* ScHfAl4 (F-43m, no. 216): PBEsol enthalpy of formation -0.47 eV atom⁻¹
* fct iron platinum: r2SCAN-L enthalpy of formation -0.23 eV atom⁻¹; vs expt.: formation enthalpy -45.9 kJ/mol, or -0.238 eV per atom (give or take 0.02)
* LiPd2In (Fm-3m, no. 225): rMS-RPBEl enthalpy of formation -0.59 eV atom⁻¹
* CsNa2AsSe4 (I-42m, no. 121): HSE06 enthalpy of formation -0.85 eV atom⁻¹
* LaCeCu2Ge2 (P-6m2): HSE06 enthalpy of formation -0.89 eV atom⁻¹
* Sn3TeSe5 (R3, no. 146): rev-vdW-DF2 enthalpy of formation -0.29 eV atom⁻¹
* C3H9IGe (P21/m): LDA (remark: doubtful: it includes the strain energy of another functional's geometry) enthalpy of formation -0.25 eV atom⁻¹
* Pb4Sn3S7 (R3m, no. 160): SevenNet-0 (machine-learned potential) enthalpy of formation -0.48 eV atom⁻¹
* Y3Fe2Co6Ni (R-3m, no. 166): PET-OMat-S (machine-learned potential) enthalpy of formation -0.19 eV atom⁻¹
* TlZnI3 (C2/m, no. 12): rev-vdW-DF2 enthalpy of formation -0.85 eV atom⁻¹
* GeSe3 (P2_1/m, no. 11): r2SCAN+rVV10 enthalpy of formation -0.05 eV atom⁻¹
* BaAuNiF6 (C2, no. 5): r2SCAN (remark: doubtful: it includes the strain energy of another functional's geometry) enthalpy of formation -2.42 eV atom⁻¹
* V4CoNi4 (I4/mmm, no. 139): r2SCAN enthalpy of formation -0.09 eV atom⁻¹
* SrCa3Po4 (Pm-3m, no. 221): PET-MAD-S 1.6 (machine-learned potential) enthalpy of formation -1.65 eV atom⁻¹
* Al2SSeTe (Cm, no. 8): vdW-DF2 enthalpy of formation -0.94 eV atom⁻¹
* AlCoF6 (R-3, no. 148): rMS-RPBEl (remark: doubtful: it includes the strain energy of another functional's geometry) enthalpy of formation -2.44 eV atom⁻¹